First-principles data

ordered Hf0.5Zr0.25Ti0.25O2 [Pmm2]
functional: PBEsol
atomic volume: 19.4 A^3/atom

ordered Mg0.5Zn0.5O [C2/m], uniaxial strain ε = +1% along [010]
functional: r2SCAN+D3(BJ)-ATM
atomic volume: 9.5 A^3/atom

Mn6RuPtC2 [P4/mmm]
functional: PBEsol
remark: doubtful
atomic volume: 10.9 A^3/atom

CsAu3O2 [P-3m1]
functional: PBE
atomic volume: 28.9 A^3/atom

μ-Nb7Co6, (0001) in-plane biaxial strain of -2%
functional: PBEsol
atomic volume: 13.5 A^3/atom

PbSiGe2 [P2]
functional: LDA
atomic volume: 20.5 A^3/atom

ordered GaP0.4As0.6 [R3m], (0001) in-plane biaxial strain of -1.5%
functional: PET-OMAD-S (machine-learned potential)
atomic volume: 21.1 A^3/atom

ordered BiScSe1.5Te1.5 [Cm], under an applied pressure of 6 GPa
functional: MACE-MPA-0+D3(BJ) (machine-learned potential)
atomic volume: 23.7 A^3/atom

ordered Cd0.5Zn0.5S0.5Se0.5 [P3m1], (0001) in-plane biaxial strain of -2.25%
functional: PET-OMat-S (machine-learned potential)
atomic volume: 24.1 A^3/atom

Ni4Ti3Al [Im-3m]
functional: LAK
atomic volume: 13.6 A^3/atom

ordered Zr0.5Ti0.5O2 [Cm]
functional: PBEsol
atomic volume: 13.2 A^3/atom

Cs2AuInBr6 [Fm-3m]
functional: PBE
atomic volume: 35.0 A^3/atom

cubic CsGeCl3
functional: RPBE
atomic volume: 32.5 A^3/atom

InNbC2 [P63mc]
functional: MACE-MPA-0+D3(BJ) (machine-learned potential)
atomic volume: 15.4 A^3/atom

Fe6CoMnNi2 [P4mm]
functional: PBEsol
remark: doubtful
atomic volume: 10.7 A^3/atom

ordered Si0.5Ge0.5 [Cm]
functional: PBEsol
atomic volume: 21.4 A^3/atom

SnWO5 [Pmn2_1]
functional: PET-OMat-S (machine-learned potential)
remark: doubtful
atomic volume: 14.6 A^3/atom

ZrSi2O6 [C222], at 3 GPa
functional: PBEsol+U
atomic volume: 16.6 A^3/atom

B2 RuAl, (111) in-plane biaxial strain of +1%
functional: LDA
atomic volume: 13.1 A^3/atom
experiment: unstrained RuAl (Pm-3m): volume = 13.39 Å³/atom (diffraction)

demicheleite-(Cl) (BiSCl)
functional: SevenNet-l3i5+D3(BJ) (machine-learned potential)
atomic volume: 25.4 A^3/atom
experiment: volume = 25.79 Å³/atom (diffraction)

PdNiGeSi [Pm]
functional: PBE
atomic volume: 14.6 A^3/atom

Te [Pm-3m], initial structure: R-3m
functional: PBE+D3(BJ)
atomic volume: 31.0 A^3/atom
experiment: Te (P3121): volume = 33.99 Å³/atom (diffraction)

Hf2TiTaO8 [P2/m]
functional: SevenNet-l3i5 (machine-learned potential)
atomic volume: 12.1 A^3/atom

NaZnCO3F [P-6m2], under an applied pressure of 2 GPa
functional: LDA
atomic volume: 10.4 A^3/atom

ordered PbZr0.5Ti0.5O3 [Pmm2], (100) in-plane biaxial strain of -0.5%
functional: LDA
atomic volume: 13.1 A^3/atom

Cu4Ag2GaSn [Amm2]
functional: MACE-MPA-0 (machine-learned potential)
atomic volume: 15.2 A^3/atom

Mg2ZnO3 [P3m1], P3m1 ordered phase, 17% dissimilar pairs
functional: MACE-MPA-0 (machine-learned potential)
atomic volume: 12.2 A^3/atom

ZnNiPCl [I-4m2], under an applied pressure of 3 GPa
functional: PET-OMAD-S (machine-learned potential)
atomic volume: 15.7 A^3/atom

Fe3Pt5 [Pm]
functional: MACE-MPA-0 (machine-learned potential)
atomic volume: 14.6 A^3/atom

Ru2B3 [P6_3/mmc], (0001) in-plane biaxial strain of +0.5%
functional: PBEsol
atomic volume: 9.3 A^3/atom
experiment: unstrained Ru2B3 (P63/mmc): volume = 9.36 Å³/atom (diffraction)

ordered SnS0.5Se1.5 [P3m1], under an applied pressure of 1.5 GPa
functional: SevenNet-0+D3(BJ) (machine-learned potential)
atomic volume: 23.2 A^3/atom

PbHfO2F2 [R3m]
functional: SevenNet-l3i5 (machine-learned potential)
atomic volume: 14.2 A^3/atom